[MGGAC] IrLa₆O₁₂ [No. 148] (remark: doubtful): conduction-band effective mass = 3.92 m₀
[r2SCAN meta-GGA] Sc8Zr2MgZn [I4/mmm]: D_calc = 3.766 g cm⁻³, ⟨dNN⟩ = 3.084 Å, a-axis length = 4.635 Å, c-axis lattice parameter = 25.93 Å, mean Mg-site bond distance (CN = 12) = 3.080 Å
[HSE06 hybrid DFT] Pb3HgS3Te [Pmm2]: V/N = 29 Å3/atom
[HSE03] α-Ti [P63/mmc], +1% biaxial strain in the (10-10) plane: calculated E_gap = 0.0 eV [observed: unstrained Ti (P63/mmc): band gap 0 eV (a metal, no gap)]
[r2SCAN meta-GGA] ordered In₀.₂Ga₀.₂Al₀.₆N [No. 160], (0001) in-plane biaxial strain of -1.5% (remark: without LO-TO splitting): highest optical phonon frequency at Γ = 874 1/cm
[r2SCAN meta-GGA] ordered CuAl₀.₅Ga₀.₅O₂ [No. 164], superlattice with 1/1 periodicity: V/N = 10 Å3/atom
[DFT (PBEsol)] CdZrSeO6 [P312]: Hill shear modulus = 40.77 GPa, Hill-averaged Young's modulus = 109.9 GPa, C11 = 251.7 GPa, C12 = 148.8 GPa, C13 = 65.15 GPa
[HSE06 hybrid DFT] HgLi₂SiS₃Se [No. 8]: lowest optical phonon frequency at Γ (imaginary shown as negative) = 51.09 1/cm
[PET-OMat-S (machine-learned potential)] Mo₅Nb₂Ta [No. 139], (001) in-plane biaxial strain of -1.5%: lowest optical phonon frequency at Γ (imaginary shown as negative) = 127.1 1/cm
[PET-OMAD-S (machine-learned potential)] AlZn₃Mg₂ [No. 166], (0001) in-plane biaxial strain of +0.8%: lowest optical phonon frequency at Γ (imaginary shown as negative) = 62.86 1/cm
[PET-OMat-S (machine-learned potential)] AuCu4 [I4/m] (remark: without LO-TO splitting): highest optical phonon frequency at Γ = 201 1/cm
[G0W0+BSE] moissanite-6H (carborundum), (0001) in-plane biaxial strain of +2.4%: n(589 nm) with excitonic effects = 2.641 [observed: unstrained SiC (6H, P63mc): refractive index 2.6894 (at 498 nm)]
[r2SCAN meta-GGA] Rb₂Ca₂SbBi [No. 99], +1.5% uniaxial strain parallel to [100]: εs = 11
[r2SCAN+rVV10] Zn₂HgPbS₄ [No. 160]: conduction-band effective mass = 0.73 m₀
[DFT (PBEsol)] In₃NAsSb [No. 8]: DOS near EF (about ±0.4 eV) = 0.196 states/eV per atom
[AM05] CuSnGe [No. 216]: formation energy = 0.1 eV atom⁻¹